When PoAl$_2$S$_4$ (I4/m) is calculated with r2SCAN+D3(BJ), the directionally averaged hole effective mass (harmonic mean) is 0.992 m₀.
We ran HSE on SrNb$_2$Au$_2$ (I4/mmm) (remark: doubtful: the cell is unstable against strain in DFT) and found that its elastic stiffness coefficient c$_{11}$ is 87.11 GPa, its elastic stiffness coefficient c$_{12}$ is 122.8 GPa, its elastic stiffness coefficient c$_{13}$ is 74.13 GPa, its elastic stiffness coefficient c$_{33}$ is 148.5 GPa and its elastic stiffness coefficient c$_{44}$ is 41.13 GPa.
When CaZn$_3$ (Pm-3m) is calculated with MS1, the average DOS within approximately ±0.2 eV of the Fermi level is 0.505 states/eV per atom and the Fermi velocity averaged over the Fermi surface is 8.252 10⁵ m/s.
We ran vdW-DF on W$_3$Cu$_2$Al$_3$ (P3m1) and found that its average DOS within approximately ±0.2 eV of the Fermi level is 0.599 states/eV per atom.
When Mo$_3$N$_2$ (R-3m) is calculated with MS0, the average DOS within approximately ±0.2 eV of the Fermi level is 0.511 states/eV per atom.
We ran GLLB-SC on Ge$_2$N$_2$O (Cmc2$_1$) (under uniaxial strain of -1% in the [010] direction) and found that its computed direct gap E$_g$,dir is 4.962 eV.
We ran LDA on ordered Sn$_{0.5}$Si$_{0.125}$Ge$_{0.375}$ (R3m) and found that its average DOS within approximately ±0.2 eV of the Fermi level is 0.096 states/eV per atom.
When rubidium dichloroiodide (RbICl$_2$) (P6$_3$/mmc) is calculated with DD-RSH-CAM, the computed band gap E$_g$ is 5.77 eV.
When Mn2CoGa (F-43m) (+3.6% biaxial strain in the (001) plane, other dimensions held) is calculated with r²SCAN, the magnetization M is 2.03 μB/atom. Experiment gives Mn2CoGa (F-43m) a net moment of 0.512 μB/atom (at 2 K, by magnetometry, on a single crystal).
When InAl$_2$N$_3$ (P-3m1) (pressure: 12 GPa) is calculated with PBEsol on HSE06 bands + spin-orbit coupling, the one-third of the trace of the electron mobility tensor at 300 K is 496.4 cm² V⁻¹ s⁻¹, the basal-plane component of the electron mobility tensor at 300 K is 468.6 cm² V⁻¹ s⁻¹, the electron mobility (∥ c, 300 K) is 552.2 cm² V⁻¹ s⁻¹, the hole mobility μ$_h$ at 300 K (averaged over directions) is 53.48 cm² V⁻¹ s⁻¹, the μ$_h$ in the basal plane at 300 K is 36.83 cm² V⁻¹ s⁻¹ and the out-of-plane (c-axis) hole mobility at 300 K is 86.79 cm² V⁻¹ s⁻¹.
When Tl$_2$PtBr$_5$F (I4mm) is calculated with r²SCAN, the formation energy per atom is -0.98 eV/atom.
When BaAgZn$_2$Ga (Imm2) (pressure: 1 GPa) is calculated with GGA-PBEsol (remark: without LO-TO splitting), the highest-frequency Γ mode without LO–TO splitting is 182 1/cm.
When Ir$_2$InSn (P4/mmm) is calculated with GGA-PBEsol, the average DOS within approximately ±0.2 eV of the Fermi level is 0.275 states/eV per atom, the Voigt–Reuss–Hill shear modulus is 58.02 GPa, the Hill-averaged Young's modulus is 158.6 GPa, the elastic stiffness coefficient c$_{11}$ is 257.5 GPa, the elastic stiffness coefficient c$_{12}$ is 165.0 GPa and the elastic stiffness coefficient c$_{13}$ is 165.7 GPa.
We ran TASK on InAsS$_3$ (C2/m) (remark: doubtful) and found that its directionally averaged hole effective mass (harmonic mean) is 0.716 m₀.
When CoGa$_2$ (P4/mmm) ((110) plane strained biaxially by +1%) is calculated with r²SCAN, the average DOS within approximately ±0.2 eV of the Fermi level is 0.512 states/eV per atom, the Fermi velocity averaged over the Fermi surface is 5.503 10⁵ m/s, the orientationally averaged unscreened plasma frequency is 5.878 eV, the product of resistivity and electron mean free path, averaged over directions is 9.462 10⁻¹⁶ Ω m², the energy relative to the unstrained structure is 2.208 meV per atom and the mean in-plane stress σ$_∥$ (positive = tensile) is 2.375 GPa.
We ran GGA-PBEsol on Mo3Rh2Cu3 (Amm2) and found that its Debye characteristic temperature from elastic data is 303.8 K.
When AlGaAsSb (Cc) is calculated with TASK, the computed band gap E$_g$ is 1.79 eV.
We ran SOGGA on YNb$_2$Ru$_3$ (P4/mmm) and found that its atomic volume is 16.6 Å3/atom.
When NbW$_3$Ti$_2$C$_3$ (P3m1) is calculated with WC (remark: doubtful: it includes the strain energy of another functional's geometry), the formation energy per atom is -0.42 eV/atom.
When CsRbCaCl$_4$ (I4mm) ((001) plane strained biaxially by -2.4%) is calculated with MS2, the atomic volume is 33.4 Å3/atom.
When alpha-PbO2-type germanium dioxide (Pbcn) (+5.4% shear deformation between [001] and [010]) is calculated with HSE, the frequency of the lowest Γ-point optical mode (negative values denote imaginary frequencies) is 182.4 1/cm.
We ran GGA-PBEsol on ordered Zr$_{0.5}$Ti$_{0.5}$SiO$_4$ (Immm) and found that its Voigt–Reuss–Hill shear modulus is 135.7 GPa, its Hill-averaged Young's modulus is 344.5 GPa, its Poisson's ratio (Voigt–Reuss–Hill average) is 0.270, its longitudinal wave speed c$_L$ in a polycrystal is 9.668 km s⁻¹ and its v$_t$ (polycrystal) is 5.428 km s⁻¹.
We ran SevenNet-0 (machine-learned potential) on Y4Ga2Al (R-3m) and found that its frequency of the lowest Γ-point optical mode (negative values denote imaginary frequencies) is 63.44 1/cm.
We ran TM on NiZnSi (P4$_2$/mmc) and found that its formation energy per atom is -0.19 eV/atom.